First-principles data

1. SrTiF6 in Fm-3m, on the lattice of SrGeF6: M08-HX calculated bandgap 11.38 eV
2. tetragonal Cu2LiSbS4 in I-42m, #121, at the lattice parameters of LiCu2BiS4: DFT-PBEsol calculated bandgap 0.00 eV
3. B1 SrS: rSCAN calculated bandgap 2.87 eV; vs measured: band gap 4.1 eV
4. orthorhombic NbKSe3 in Amm2, #38: HSEsol calculated bandgap 0.00 eV
5. orthorhombic PdK2S2 in Cmc21, #36: DD-RSH-CAM calculated bandgap 3.22 eV
6. monoclinic Ga2CuLiSe2S2 in C2, #5, biaxial ε∥ = +1.2%, (010) plane: DFT-HSE06 calculated bandgap 2.49 eV
7. rhombohedral SnMgBr6 in R-3, #148, biaxial ε∥ = -1.5%, (0001) plane: GW (G₀W₀@HSE06) calculated bandgap 3.23 eV
8. Cd3InAlS6 in R3m, on the lattice of Zn3InAlS6: optB88-vdW+U (remark: doubtful: the gap is so narrow that the bands may be crossed or inverted) calculated bandgap 0.09 eV
9. rhombohedral Sc3LuO6 in R-3, #148: mBJ calculated bandgap 5.06 eV
10. WNb2Mo3 in P4/mmm: HISS calculated bandgap 0.00 eV
11. Ag2ZnSiSSe3 in Cm, -2.4% biaxial strain in the (100) plane, other dimensions held: DFT-HSE06 calculated bandgap 1.71 eV
12. triclinic In2YCsI4Br2 in P1, #1, under uniaxial strain of +1% in the [001] direction: GW (G₀W₀@r2SCAN) calculated bandgap 3.89 eV
13. tetragonal Cd4STe3 in I-42m, #121: HSEsol+SOC calculated bandgap 1.26 eV
14. MnGa2Al6 in P-62m: HSE12 calculated bandgap 0.00 eV
15. cubic CuNi4Ti in F-43m, #216, at the lattice parameters of ScNi4Cu: TM calculated bandgap 0.00 eV
16. zincblende SiGe: DFT-HSE06 calculated bandgap 1.13 eV; vs measured: Si0.5Ge0.5 (alloy, amorphous): optical gap 1.43 eV (film, hydrogenated a-Si,Ge:H, about 50 at.% Ge, magnetron sputtered, Tauc plot)